Calculated properties

## InAl3P2Sb2 [Pmm2, no. 25]
PET-MAD-S 1.6 (machine-learned potential) results
cell volume per atom: 26 A^3/atom

## ZrSi (zirconium monosilicide) [P63/mmc, no. 194]
PET-OMAD-S (machine-learned potential) results
cell volume per atom: 20 A^3/atom
expt.: ZrSi (Cmcm): volume = 17.49 Å³/atom (diffraction)

## Be2Zn2Se3Te [Pmm2, no. 25]
PBE results
cell volume per atom: 22 A^3/atom

## CdHg2Te3 [Imm2, no. 44]
SevenNet-0 (machine-learned potential) results
cell volume per atom: 37 A^3/atom

## HfZrSe4 [P21/m, no. 11]
PET-OMat-S+D3(BJ) (machine-learned potential) results
cell volume per atom: 24 A^3/atom

## Nb3N5 [Cmcm, no. 63]
PBE results
cell volume per atom: 13 A^3/atom

## Cd3In [Pm-3m]
PBE results
cell volume per atom: 24 A^3/atom

## NiBNBi [P4/nmm, no. 129]
PBE+D3(BJ) results
cell volume per atom: 13 A^3/atom

## LaSi2NbO8 [I-4m2, no. 119]
BLYP results
cell volume per atom: 13 A^3/atom

## AgGaO2 [P3m1]
PBEsol results
cell volume per atom: 13 A^3/atom
expt.: AgGaO2 (Pna21): volume = 13.59 Å³/atom (293 K, diffraction)

## hcp cobalt metal [P63/mmc, no. 194]
PBE results
cell volume per atom: 11 A^3/atom
expt.: volume = 11.08 Å³/atom (diffraction)

## HfSSe [P21/m]
SevenNet-0+D3(BJ) (machine-learned potential) results
cell volume per atom: 23 A^3/atom

## Si3C [P-4m2, no. 115]
PET-MAD-S 1.6 (machine-learned potential) results
cell volume per atom: 14 A^3/atom

## zinc blende mercury(II) telluride
r2SCAN results
cell volume per atom: 36 A^3/atom
expt.: volume = 33.70 Å³/atom (diffraction)

## Lu2Sc3N5 [Immm, no. 71]
PBE results
cell volume per atom: 12 A^3/atom

## B1 sodium hydride
PBE results
cell volume per atom: 14 A^3/atom
expt.: volume = 14.53 Å³/atom (diffraction)